Computed values

crystal & symmetry & case & method & remark & volume per atom [Å3/atom] & experiment \\
\hline
SnHfZrPb$_3$O$_9$ & Pm & +0.5% uniaxial strain along [100] & PET-OMat-S (machine-learned potential) & - & 15 & - \\
Al$_3$Sc$_2$BN$_6$ & P3m1 & - & DFT-LDA & - & 11 & - \\
Ba2In2O5 & Ima2 & - & r2SCAN meta-GGA & - & 17 & volume = 16.97 Å³/atom (diffraction) \\
NiPdCoMn & Pmmm & -1% biaxial strain in the (100) plane & DFT (PBE) & - & 13 & - \\
Nb$_2$TaZr$_2$N$_5$ & Imm2 & +2% uniaxial strain along [100] & DFT (PBE) & - & 11 & - \\
InSc$_3$Y$_2$N$_6$ & Cm & -3.6% biaxial strain in the (001) plane & SevenNet-0 (machine-learned potential) & - & 12 & - \\
rutile HfO2 & P42/mnm & +2.4% biaxial strain in the (001) plane & DFT (PBE) & - & 13 & unstrained HfO2 (P21/c): volume = 11.53 Å³/atom (diffraction) \\
rhombohedral tungsten disulfide & - & -1% uniaxial strain along [0001] & MACE-MPA-0+D3(BJ) (machine-learned potential) & - & 18 & unstrained WS2 (R3m): volume = 17.74 Å³/atom (diffraction) \\
NbZrHfN$_3$ & P$\bar{3}$m1 & - & DFT (PBE) & - & 12 & - \\
Mo$_3$WS$_8$ & P$\bar{6}$m2 & +1% biaxial strain in the (0001) plane & GFN1-xTB (tight binding) & doubtful: it relaxed to a cell whose proportions differ from the given one's by over 8% & 18 & - \\
Al$_3$B$_5$N$_8$ & Amm2 & at 4 GPa & r2SCAN+rVV10 & - & 10 & - \\
ZnCdTe$_2$ & R3m & - & DFT (PBEsol) & - & 31 & - \\